Calculated properties

AlVTe2O8 (space group P21/c) by r²SCAN+U+rVV10 -> magnetic moment 0.00 μB per atom
magnesium zinc oxide Mg2ZnO3 (space group Immm), temperature: 300, bands: hse06, carriers: electrons, doping: 19 by AMSET (r²SCAN's bands fitted to HSE06's, without spin-orbit coupling) -> mobility of electrons at 300 K by AMSET 184 cm²/(V s), mobility of electrons at 300 K by AMSET along the second-best axis 184 cm²/(V s), share of polar phonons in the pure crystal's scattering of electrons at 300 K 96 %, rate at which polar phonons scatter electrons in the pure crystal at 300 K 28.1 per ps, mobility with 10¹⁹ electrons per cm³ at 300 K by AMSET 138 cm²/(V s), conductivity with 10¹⁹ electrons per cm³ at 300 K by AMSET 221 S/cm
titanium niobium boride TiNbB2 (space group Amm2) by r2SCAN meta-GGA -> shear modulus 199 GPa, Young's modulus 469 GPa
β-vanadium(IV) oxide sulfate by r²SCAN+U -> volume 11.8 Å³ per atom; vs experimental value: volume = 11.70 Å³/atom (292 K, diffraction)
CaO (quicklime) by r2SCAN meta-GGA -> density 3.39 g/cm³, energy above competing phases -968 meV/atom, cohesive energy 5.68 eV/atom; vs experimental value: density = 3300 kg/m³ (cubic, 293 K), cohesive energy = 5.55 eV per atom
thallium copper zirconium telluride Tl2Cu2ZrTe4 (space group C222), (0 1 0) slab by r2SCAN meta-GGA -> ionization energy 4.06 eV
Mn2Pd4InSb (space group P4/mmm) by r2SCAN meta-GGA -> volume 16.4 Å³ per atom
BaPb(BO3)2 (space group R-3) by r²SCANh -> formation energy -2.33 eV per atom
K2Te (space group Fm-3m) by r2SCAN meta-GGA -> electronic permittivity 3.24
Sc2FeAl4Si2 (space group I4/mmm) by r²SCAN, from the optical spectrum -> plasma energy of the free electrons 2.60 eV
Na3BiMg2O6 (space group C2/m) by r²SCAN+rVV10 -> formation energy -2.07 eV per atom
MgCrSi4O10 (space group P4/ncc) by r²SCAN+U with the gap of HSE06, with independent particles -> film's extinction coefficient k at 193 nm 0.09, film's refractive index n at 193 nm 1.79
Zr3GeO8 (space group I-42m) by r²SCAN+rVV10 -> density 6.00 g/cm³, energy above competing phases 0 meV/atom, cohesive energy 7.04 eV/atom
intermetallic NaAg4Ga2 (space group P42/mnm) by r2SCAN meta-GGA -> bulk modulus 69 GPa
intermetallic SrAu2Al2 (space group P4/nmm) by r2SCAN meta-GGA -> volume 21.2 Å³ per atom
chalcopyrite cadmium germanium phosphide (space group I-42d) by Boltzmann equation in r²SCAN -> share of the lattice thermal conductivity that is tunnelling between modes at 300 K by the Boltzmann equation in r2SCAN 0.97 %, ratio of the best direction's lattice thermal conductivity to the worst's at 300 K by the Boltzmann equation in r2SCAN 1.00, lattice thermal conductivity in its worst direction at 300 K by the Boltzmann equation in r2SCAN 13.97 W/(m K), mean width of the phonons, as a share of their frequency, at 300 K by the Boltzmann equation in r2SCAN 0.68 %, mean lattice thermal conductivity at 300 K by the Boltzmann equation in r2SCAN 13.97 W/(m K); vs experimental value: thermal conductivity = 11 W/(m K) (300 K)